PBE+U gives orthorhombic Ca8MnGe2O14 (Imm2) a magnetic moment of 0.1 μB/atom.

DFT (PBEsol) gives orthorhombic HfNbSi2 (Immm) a volume of 16 Å³/atom.

HSEsol predicts that zinc blende HgS has a calculated band gap of 0.3 eV. In experiments on HgS (F-43m), the optical gap is 0.54 eV (film, absorption edge from transmission and reflection).

DFT (PBE) gives orthorhombic ordered Hf0.5Ti0.5Ge (Amm2) (shear strain of +1.5% between the [001] and [100] directions) a density of states within about 0.2 eV of the Fermi level of 0.451 states/eV per atom and a mean Fermi velocity of 4.027 10⁵ m/s.

rSCAN gives trigonal AuSbAsBr (P3m1) (external pressure of 2 GPa) a calculated band gap of 0.0 eV.

Stillinger-Weber (force field) gives trigonal Cd3SSeTe (P3m1) (-2% isotropic strain within the (11-20) plane) a volume of 28 Å³/atom.

PBEsol+D3 gives a sheet of GaSe (in-plane εxx = εyy = +1.5%) an electron affinity of 4.0 eV.

DFT (PBEsol) predicts that a sheet of VReSe4 (on the lattice of VReS4) has an electron effective mass of 0.46 m_e.

DFT (r2SCAN) predicts that trigonal LaAlO3 (P3m1) has a density of 5.617 g/cm³, a mean distance to the nearest neighbour of 2.120 Å, a lattice constant a of 3.572 Å, a lattice constant c of 17.17 Å and a mean distance from the Al site to its 4 nearest neighbours of 2.030 Å. As measured, LaAlO3 (pseudocubic perovskite, R-3c) has a density of 6.51 g/cm³ (single crystal, 298 K).

DFT (LDA) gives tetragonal CdSn3Cu2O6 (P4mm) (remark: doubtful) a largest spin moment on one atom of 0.000 μB.

DFT (PBE) predicts that rhombohedral Si2C3 (R3m) (external pressure of 6 GPa) has a calculated band gap of 0.0 eV.

PBE+D2 gives orthorhombic SrRuO3 (Pnma) (+2.4% isotropic strain within the (100) plane) a density of states within about 0.4 eV of the Fermi level of 0.857 states/eV per atom.

PBEsol+SOC predicts that gamma-CuTi-type TiAg has a density of states within about 0.2 eV of the Fermi level of 0.610 states/eV per atom.

DFT (PBEsol) predicts that trigonal PdNi2 (P-3m1) (remark: without LO-TO splitting) has a highest zone-center phonon of 274 cm-1.

DFT (PBE) predicts that rhombohedral ZrWN2 (R-3m) (external pressure of 10 GPa) has a density of states within about 0.2 eV of the Fermi level of 0.443 states/eV per atom and a mean Fermi velocity of 6.365 10⁵ m/s.

PBE+U gives trigonal Sr5V3Fe2O15 (P-3m1) a largest spin moment on one atom of 4.190 μB.